Calculated properties

monoclinic HgSe3TeZn3 (Pm); PBEsol; mean atomic volume 25.1 Å³/atom
monoclinic hafnium sulfide (HfS3) (P21/m), uniaxial strain ε = +4.5% along [010]; HSE06+D3; mean atomic volume 21.0 Å³/atom
cubic cobalt aluminum silicide (Co2AlSi) (Fm-3m), (110)-plane biaxial strain: +1.6%; PBEsol; mean atomic volume 11.0 Å³/atom
orthorhombic intermetallic TaVMn (Imma); HSE12 (remark: doubtful: it relaxed to a cell whose proportions differ from the given one's by over 8%); mean atomic volume 13.8 Å³/atom
monoclinic lanthanum iron aluminum carbide (La2Fe2Al2C) (C2/m); r2SCAN+rVV10; mean atomic volume 18.7 Å³/atom
rhombohedral OPYZn (R-3m); LDA; mean atomic volume 15.6 Å³/atom
trigonal AlB5N6 (P3m1); r2SCAN-L; mean atomic volume 6.7 Å³/atom
trigonal magnesium cadmium zinc oxide (Mg4CdZnO6) (P-3m1); PET-OMat-S (machine-learned potential); mean atomic volume 10.4 Å³/atom
MgCdSn2P4 (I-4); PBEsol; mean atomic volume 24.9 Å³/atom
tetragonal Pd8STe (P-4); mBEEF; mean atomic volume 15.8 Å³/atom
La2InGa (P4/mmm); PBEsol; mean atomic volume 27.5 Å³/atom
tetragonal barium lanthanum nitride (BaLaN) (P4/nmm); AM05; mean atomic volume 31.0 Å³/atom
Ga4BP4Sb (R3m), at 3 GPa; r²SCAN; mean atomic volume 19.4 Å³/atom
alpha-P2Zn, (001)-plane biaxial strain: +3%; PET-OMat-S (machine-learned potential); mean atomic volume 21.0 Å³/atom; vs experiment: unstrained P2Zn (P43212): volume 19.82 Å³/atom (diffraction)
monoclinic At2BaCaH2O2 (Cm); PBEsol; mean atomic volume 24.6 Å³/atom
trigonal intermetallic Ir2In3 (P-3m1); BEEF-vdW; mean atomic volume 20.3 Å³/atom